orthorhombic nickel germanide, under uniaxial strain of +1.6% in the [100] direction by PBEsol => volume 13.1 Å³/atom; vs experiment: unstrained NiGe (Pnma): volume = 13.40 Å³/atom (diffraction)
FH2La (P6/mmm), under uniaxial strain of +2% in the [11-20] direction by PBEsol => volume 17.3 Å³/atom
GeSi (P-6m2), under 1.5 GPa by SCAN => volume 21.0 Å³/atom
ZrSnS4 (C2/m) by rev-vdW-DF2 => volume 22.9 Å³/atom
InLiO (C2/m), at 4 GPa by PBE => volume 15.8 Å³/atom
BiMnTe3 (C2/m) by LDA => volume 28.9 Å³/atom
CdGe3Mg2O6 (Cm) by r2SCAN => volume 14.3 Å³/atom
Fe2Ni (P-3m1) by PBE => volume 11.6 Å³/atom
vanadium diboride (P63/mmc) by PBEsol => volume 8.2 Å³/atom; vs experiment: VB2 (P6/mmm): volume = 7.82 Å³/atom (diffraction)
Al2C4Nb3Ti3 (P3m1) by PBEsol => volume 12.8 Å³/atom
Sc3YIn2Ga3N9 (P31m), -2% uniaxial strain along [1-100] by PET-MAD-S 1.6 (machine-learned potential) => volume 11.2 Å³/atom
O5VW (I4mm) by PBE => volume 16.7 Å³/atom
CrHO2 (Cmcm) by PET-OMat-S (machine-learned potential) => volume 8.8 Å³/atom; vs experiment: CrHO2 (Pmn21): volume = 7.82 Å³/atom (diffraction)
A15 trivanadium silicide by LDA => volume 12.3 Å³/atom; vs experiment: volume = 13.30 Å³/atom (diffraction)
AgAu2In (Pmm2) by PBEsol => volume 18.0 Å³/atom
MoNbTi2O8 (C2/m), at 8 GPa by SevenNet-l3i5 (machine-learned potential) => volume 11.2 Å³/atom
Se4SnZr (P-3m1) by PBE+D3(BJ) => volume 25.0 Å³/atom
antiperovskite Ca3OPb (Pm-3m), under uniaxial strain of -1% in the [110] direction by MACE-MPA-0 (machine-learned potential) => volume 23.5 Å³/atom; vs experiment: unstrained Ca3OPb (Pm-3m): volume = 22.77 Å³/atom (diffraction)
tin (Pm-3m) by PBE => volume 29.2 Å³/atom; vs experiment: Sn (I41/amd): volume = 27.05 Å³/atom (diffraction)
MgMnS2 (P-4m2) by PET-OMat-S (machine-learned potential) => volume 22.5 Å³/atom
Ruddlesden-Popper O4Sr2Zr, biaxial ε∥ = +2.4%, (001) plane by rigid-ion Morse (force field) => volume 16.4 Å³/atom
AlCoMnZr (F-43m) by PBE => volume 14.1 Å³/atom
α-Si3N4 (P31c), +2.4% biaxial strain in the (11-20) plane by PET-MAD-S 1.6+D3(BJ) (machine-learned potential) => volume 10.7 Å³/atom; vs experiment: unstrained Si3N4 (P31c): volume = 10.49 Å³/atom (diffraction)
Co11TiY (Imm2) by PBE => volume 12.4 Å³/atom
titanium orthosilicate (P2) by rigid-ion Morse (force field) => volume 15.5 Å³/atom
rhodium germanide (F-43m) by PBE => volume 20.9 Å³/atom; vs experiment: RhGe (Pnma): volume = 15.01 Å³/atom (diffraction)
1T-hafnium diselenide (P-3m1), biaxial ε∥ = -1.6%, (0001) plane by PBE+D3(BJ) => volume 23.6 Å³/atom
AuBiBr6Cs2 (P4/mmm) by PBE => volume 38.9 Å³/atom
Fe2GaSi (P-6m2) by MACE-MPA-0 (machine-learned potential) => volume 14.0 Å³/atom
RuNi (R-3m) by PBEsol => volume 12.0 Å³/atom
MoTaW (Fmm2), under uniaxial strain of -3% in the [100] direction by PBE => volume 16.4 Å³/atom
WTiO4 (Cmmm), +2.4% uniaxial strain along [100] by LDA => volume 10.6 Å³/atom